formula & space group & case & experiment & functional & remark & result \\
\hline
γ-Ca2SiO4 & Pnma & -4.5% biaxial strain in the (001) plane & - & rigid-ion Morse (force field) & - & energy relative to the unstrained cell 26.09 meV/atom; mean in-plane stress, positive in tension -7.115 GPa \\
Zr$_{2}$SiN$_{4}$ & R3m & - & - & PBEsol & - & density 5.438 g/cm³; mean distance to the nearest neighbour 1.868 Å; lattice constant a 6.535 Å; lattice constant c 13.21 Å; mean distance from the Zr site to its first shell of neighbours 2.211 Å \\
Cd2HgSeTe2 & P3m1 & +0.75% biaxial strain in the (0001) plane & - & Stillinger-Weber (force field) & - & energy relative to the unstrained cell 0.924 meV/atom; mean in-plane stress, positive in tension 0.618 GPa \\
Mo$_{2}$W & Fmmm & uniaxial [001] strain of +4.5%, laterally clamped & - & PBE & - & density of states within about 0.2 eV of the Fermi level 0.586 states/eV per atom; mean Fermi velocity 7.156 10⁵ m/s \\
ordered Ge$_{0.25}$Si$_{0.75}$ & P3m1 & under an applied pressure of 2 GPa & Ge0.25Si0.75 (diamond-type random alloy, Fd-3m): highest zone-centre phonon = 502 cm⁻¹ (film, 300 K, Raman scattering) & PBE & without LO-TO splitting & highest zone-center phonon frequency 496 cm-1 \\
B2 TiRu & Pm-3m & - & - & PBEsol & - & density of states within about 0.2 eV of the Fermi level 0.254 states/eV per atom; mean Fermi velocity 7.363 10⁵ m/s \\
Hf$_{2}$GeSiO$_{8}$ & I-4 & - & - & PBEsol & - & calculated band gap 4.52 eV \\
Pb$_{4}$GeSeTe$_{4}$ & R3m & - & - & PBEsol & - & lattice constant a 4.419 Å; lattice constant c 54.69 Å; density 8.030 g/cm³; mean distance to the nearest neighbour 3.076 Å; shortest distance from Se to its first shell of neighbours 2.950 Å; longest distance from Se to its first shell of neighbours 3.008 Å \\